Compound & Symmetry & System & Functional & Remark & Result & experiment \\
\hline
Hf2Ta3MoC6 & Cm & - & MACE-MPA-0 (machine-learned potential) & - & enthalpy of formation -0.69 eV/atom & - \\
NbMoS2Se2 & P-6m2 & - & GFN1-xTB (tight binding) & without LO-TO splitting & highest phonon wavenumber at q = 0 (without LO–TO splitting) 380 1/cm & - \\
InAl2Sb2As & Imm2 & - & PBEsol & - & density 4.693 g/cm^3; avg. NN distance rNN 2.560 angstrom; unit cell dimension a 4.349 angstrom; unit cell dimension b 12.95 angstrom; lattice parameter c 6.124 angstrom; ⟨dNN⟩ (Sb site, 4-fold coordination) 2.704 angstrom & - \\
Ir4In5Ga3 & P-43m & - & r2SCAN & doubtful & near-Fermi-level density of states (DOS, window half-width ≈ 0.4 eV) 0.445 states/eV per atom & - \\
AgO & P4_2/mmc & - & PBEsol & doubtful & enthalpy of formation -0.16 eV/atom & Ag2O2 (P21/c): formation enthalpy = -24.3 kJ/mol (single crystal, 298 K) \\
MoTi3Si4 & Pmmm & - & optB88-vdW & doubtful: it includes the strain energy of another functional's geometry & enthalpy of formation -0.34 eV/atom & - \\
In4GaSb5 & Imm2 & +2.4% uniaxial strain along [001] & r2SCAN & - & strain energy 2.671 meV/atom; uniaxial tensile stress (negative in compression) 1.093 GPa & - \\
Ag4SrP2 & R-3m & - & PBEsol & - & near-Fermi-level density of states (DOS, window half-width ≈ 0.2 eV) 0.120 states/eV per atom & - \\
AgCuS & Cmcm & +3% biaxial strain in the (001) plane, other dimensions held & PBE & without LO-TO splitting & highest phonon wavenumber at q = 0 (without LO–TO splitting) 311 1/cm & - \\
HgZnGa4S8 & C2 & - & r2SCAN & doubtful: it includes the strain energy of another functional's geometry & enthalpy of formation -0.79 eV/atom & - \\
AlGa & P4/mmm & at 6 GPa & MACE-MPA-0 (machine-learned potential) & without LO-TO splitting & highest phonon wavenumber at q = 0 (without LO–TO splitting) 270 1/cm & - \\
Ga4TeSe2S & P3m1 & - & PET-OMat-S+D3(BJ) (machine-learned potential) & - & elastic stiffness constant C44 8.24 GPa & - \\
ScTa2V & Pmm2 & - & PET-OMat-S (machine-learned potential) & - & V/N 18.3 Å3/atom & - \\
WO3 & Pm-3m & -1% biaxial strain in the (001) plane & PBE & - & strain energy 5.865 meV/atom; ⟨σ∥⟩ (tension positive) -6.987 GPa & - \\
c-BN & - & -3% uniaxial strain along [111] & LDA & without LO-TO splitting & highest phonon wavenumber at q = 0 (without LO–TO splitting) 1165 1/cm & unstrained BN (F-43m): highest zone-centre phonon = 1054 cm⁻¹ \\
NaNi4Sb12 & Im-3 & - & PBEsol & - & near-Fermi-level density of states (DOS, window half-width ≈ 0.4 eV) 0.522 states/eV per atom & - \\